Simulation summary

rVV10 predicts that S6TiZr in Pm has a volume of 20.3 Å³ per atom.
vdW-DF2 gives InIr2Ti in P4/mmm a volume of 17.4 Å³ per atom.
HISS predicts that MgO6Ta2 in Amm2 has a lowest optical phonon at the zone centre (negative if imaginary) of 66.18 cm⁻¹.
MEAM (force field) predicts that L12 AlPt3 ((110) in-plane biaxial strain of -1.6%) (remark: without LO-TO splitting) has a highest zone-center phonon of 386 cm⁻¹.
DFT (PBEsol) predicts that AlPdRh2 in I4/mmm (in the unit cell of Rh2PdSn) has a density of states within about 0.2 eV of the Fermi level of 1.382 states/eV per atom, a mean Fermi velocity of 2.062 10⁵ m/s, a Drude plasma energy (mean over directions) of 3.652 eV, a Drude plasma energy (in the basal plane) of 3.700 eV, a Drude plasma energy (along c) of 3.552 eV and a resistivity times mean free path, ρλ (mean over directions) of 10.12 10⁻¹⁶ Ω m².
AM05 predicts that CGe3Si4 in P-43m has a density of states within about 0.4 eV of the Fermi level of 0.123 states/eV per atom and an energy of mixing from SiC and SiGe in the F-43m structure of 266.0 meV/atom.
rSCAN predicts that HfIrMgTl in F-43m has a computed band gap of 0.82 eV.
PET-MAD-S 1.6 (machine-learned potential) predicts that CrLu2O6 in I-42m has a shear modulus (Hill average) of 41.51 GPa, a Young's modulus (Hill average) of 113.0 GPa, an elastic constant C11 of 183.6 GPa, an elastic constant C12 of 116.3 GPa, an elastic constant C13 of 100.8 GPa and an elastic constant C33 of 221.8 GPa.
HSE06 hybrid DFT gives Na2InGaSe4 in I-42m a computed band gap of 1.75 eV.
DFT (PBEsol) predicts that Ag2Cu5 in I4/mmm has a formation energy of 0.05 eV per atom.
HSE06 hybrid DFT predicts that CdFr2Te2 in Ibam has a computed band gap of 2.37 eV.
HSE06 hybrid DFT gives Ga in Cmcm (at 12 GPa) (remark: doubtful: it relaxed to a cell whose proportions differ from the given one's by over 8%) a volume of 15.9 Å³ per atom. Experimentally, Ga (Cmcm) at ambient pressure has a volume of 18.68 Å³/atom (257 K, diffraction).